1T-TiSe2 (P-3m1), sheet, 1 layer; r²SCAN+D3(BJ); near-Fermi-level density of states (DOS, window half-width ≈ 0.2 eV) 0.268 states/eV per atom
AgIn (C2/m), (100) surface, 9.6 Å film; PBE (remark: doubtful); near-Fermi-level density of states (DOS, window half-width ≈ 0.2 eV) 0.374 states/eV per atom
TaW, (100) film, ≈10 Å thick, Ta → Ti substitution at the outermost Ta sites; RPBE; near-Fermi-level density of states (DOS, window half-width ≈ 0.2 eV) 1.218 states/eV per atom
rhombohedral In2NAs (R3m); r²SCAN; near-Fermi-level density of states (DOS, window half-width ≈ 0.2 eV) 0.165 states/eV per atom; Fermi-surface average of v_F 3.892 10⁵ m/s
monoclinic TiTaSi4 (C2/m), (110) surface, 3.4 Å thick film; PBEsol; near-Fermi-level density of states (DOS, window half-width ≈ 0.2 eV) 0.827 states/eV per atom
monoclinic MnFe2Ni3 (P2/m); LDA; near-Fermi-level density of states (DOS, window half-width ≈ 0.2 eV) 0.959 states/eV per atom; DOS spin polarization near E_F 2.05 %; maximum local spin moment 2.673 μB
TaVC2 (R-3m), (11-20) surface, 7.7 Å film; BLYP; near-Fermi-level density of states (DOS, window half-width ≈ 0.2 eV) 0.638 states/eV per atom
tetragonal CrAu4 (I4/m); RPBE; near-Fermi-level density of states (DOS, window half-width ≈ 0.2 eV) 0.424 states/eV per atom; DOS spin polarization near E_F 20.17 %; maximum local spin moment 3.999 μB [experiment: ordered moment 3.2 μB (Au4X structure, for Cr, literature magnetic measurement)]
WRuO4 (Cmmm), (100) surface, 6.8 Å film; PBE; near-Fermi-level density of states (DOS, window half-width ≈ 0.2 eV) 0.673 states/eV per atom
tetragonal VFe2Co (P4/mmm), (110) surface, 6.1 Å thick film; PBEsol (remark: doubtful); near-Fermi-level density of states (DOS, window half-width ≈ 0.2 eV) 1.036 states/eV per atom; DOS spin polarization near E_F -47.81 %; maximum local spin moment 2.132 μB
CoNi2, (0001) film, ~12 Å thick ({111} of the parent cubic lattice), outermost Ni replaced by Cu; optB88-vdW; near-Fermi-level density of states (DOS, window half-width ≈ 0.2 eV) 1.044 states/eV per atom; DOS spin polarization near E_F -66.29 %; maximum local spin moment 1.554 μB
hexagonal ReSTe (P6_3mc), sheet, 4-layer stack; PBE; near-Fermi-level density of states (DOS, window half-width ≈ 0.2 eV) 0.801 states/eV per atom
ZrN, (10-10) film, about 8 Å thick, with Nb for the outermost Zr; LDA; near-Fermi-level density of states (DOS, window half-width ≈ 0.2 eV) 0.429 states/eV per atom
rhombohedral PdNi (R-3m), (10-10) surface, 6.1 Å thick film; LDA; near-Fermi-level density of states (DOS, window half-width ≈ 0.2 eV) 1.655 states/eV per atom; DOS spin polarization near E_F -71.67 %; maximum local spin moment 0.882 μB
trigonal Zr3CN2 (P-3m1), (10-10) surface, 5.6 Å thick film; PBE; near-Fermi-level density of states (DOS, window half-width ≈ 0.2 eV) 0.503 states/eV per atom
Heusler LiAg2In, (110) surface, 7.1 Å thick film; PBE (remark: doubtful: the cell's symmetry or starting geometry may have kept it from a lower structure); near-Fermi-level density of states (DOS, window half-width ≈ 0.2 eV) 0.477 states/eV per atom
orthorhombic TiVGe2 (Imm2), (100) surface, 4.8 Å thick film; PBE; near-Fermi-level density of states (DOS, window half-width ≈ 0.2 eV) 0.894 states/eV per atom
AlZr (P-6m2), (11-20) surface, 9.2 Å film; r²SCAN; near-Fermi-level density of states (DOS, window half-width ≈ 0.2 eV) 0.721 states/eV per atom
TiNbN2 (I41/amd), (001) surface, 4.3 Å film; LDA; near-Fermi-level density of states (DOS, window half-width ≈ 0.2 eV) 0.735 states/eV per atom
tetragonal NiRu (P4/mmm); AM05; near-Fermi-level density of states (DOS, window half-width ≈ 0.2 eV) 1.323 states/eV per atom; Fermi-surface average of v_F 3.846 10⁵ m/s
Fe2Ni3 (C2/m), (100) surface, 10.7 Å film; PBEsol; near-Fermi-level density of states (DOS, window half-width ≈ 0.2 eV) 1.004 states/eV per atom; DOS spin polarization near E_F -67.48 %; maximum local spin moment 2.890 μB
dhcp cobalt, (0001) surface, 6.0 Å thick film; r²SCAN; near-Fermi-level density of states (DOS, window half-width ≈ 0.2 eV) 0.908 states/eV per atom; DOS spin polarization near E_F -72.41 %; maximum local spin moment 1.870 μB
tetragonal CoNiGeSi (P4mm), (110) surface, 4.4 Å thick film; LDA; near-Fermi-level density of states (DOS, window half-width ≈ 0.2 eV) 0.796 states/eV per atom
AlCu (R-3m), (10-10) surface, 6.3 Å film; PBE+rVV10L; near-Fermi-level density of states (DOS, window half-width ≈ 0.2 eV) 0.327 states/eV per atom